{"formula": "tetragonal scandium platinum antimonide (ScPt₅Sb)", "sg": "No. 123", "xc": "HSE06 hybrid DFT", "average volume per atom [Å3/atom]": 17}
{"formula": "monoclinic HI₃", "sg": "No. 11", "case": "at 6 GPa", "xc": "MGGAC", "computed E_g (direct) [eV]": 0.760}
{"formula": "Nb4Si3", "sg": "I4/mmm", "xc": "PET-OMat-S (machine-learned potential)", "elastic tensor component C44 [GPa]": 48.44, "polycrystalline Poisson's ratio ν (Hill average)": 0.324, "isotropic aggregate V_P [km s⁻¹]": 6.259, "transverse sound velocity v_t of the polycrystalline aggregate [km s⁻¹]": 3.195, "Debye temperature Θ_D from the average sound velocity [K]": 420.6}
{"formula": "CoCuIn", "sg": "I4mm", "case": "at 8 GPa", "xc": "HSE06 hybrid DFT", "average volume per atom [Å3/atom]": 13}
{"formula": "In4GaSb2As3", "sg": "Cm", "case": "-1% biaxial strain in the (100) plane", "xc": "MACE-MPA-0 (machine-learned potential)", "average volume per atom [Å3/atom]": 31}
{"formula": "tetragonal AuMnAgAsTe₄", "sg": "No. 82", "xc": "AM05", "density of states within about 0.2 eV of the Fermi energy [states/eV per atom]": 0.291, "spin polarisation in the vicinity of the Fermi level [%]": 59.86, "largest on-site spin moment [μ_B]": 3.905}
{"formula": "tetragonal ordered Sn₀.₅Si₂.₅N₄", "sg": "No. 82", "xc": "DD-RSH-CAM", "computed E_g (direct) [eV]": 5.590}
{"formula": "orthorhombic calcium lutetium silicide (CaLuSi₂)", "sg": "No. 38", "xc": "HSE06 hybrid DFT", "bulk modulus [GPa]": 75}
{"formula": "cubic Co₃Ga intermetallic", "sg": "No. 221", "case": "biaxially strained by +1% in the (001) plane", "xc": "DFT (PBEsol)", "density of states within about 0.2 eV of the Fermi energy [states/eV per atom]": 1.605, "mean Fermi velocity ⟨v_F⟩ [10⁵ m/s]": 1.483, "spin polarisation in the vicinity of the Fermi level [%]": -83.69, "largest on-site spin moment [μ_B]": 1.402, "magneto-crystalline anisotropy energy per atom (positive values indicate an easy axis) [meV per atom]": -0.002, "magnetocrystalline anisotropy energy density (positive for an easy axis) [MJ/m³]": -0.030}
{"formula": "cubic Mn₂CuIn intermetallic", "sg": "No. 216", "xc": "DFT-LDA", "density of states within about 0.2 eV of the Fermi energy [states/eV per atom]": 0.614, "mean Fermi velocity ⟨v_F⟩ [10⁵ m/s]": 2.580, "spin polarisation in the vicinity of the Fermi level [%]": -23.14, "largest on-site spin moment [μ_B]": 3.042}
{"formula": "Cd2Sn2PSb3", "sg": "C2", "xc": "r2SCAN meta-GGA", "enthalpy of formation [eV/atom]": -0.1}
{"formula": "wurtzite cadmium telluride", "sg": "No. 186", "xc": "bond-order (force field)", "average volume per atom [Å3/atom]": 34, "experiment": "CdTe (F-43m): volume = 34.01 Å³/atom (diffraction)"}
{"formula": "tetragonal Hf₄MnPd₃ intermetallic", "sg": "No. 123", "xc": "AM05", "average volume per atom [Å3/atom]": 17}
{"formula": "tetragonal Na₂BeGeS₄", "sg": "No. 82", "xc": "PET-OMat-S (machine-learned potential)", "lowest zone-centre optic mode frequency (negative when imaginary) [1/cm]": 86.48}
{"formula": "GaBN2", "sg": "P-4m2", "case": "+1% uniaxial strain along [110]", "xc": "HSE06 hybrid DFT", "remark": "doubtful: the result may have an error that comes from the set-up or the analysis", "average electron effective mass [m_e]": 0.44}
{"formula": "orthorhombic TiNb₆In intermetallic", "sg": "No. 38", "case": "at 4.5 GPa", "xc": "r2SCAN meta-GGA", "maximum first-shell Ti–neighbour separation r_max [Å]": 3.420, "(V − V_0)/V_0 [%]": -2.718}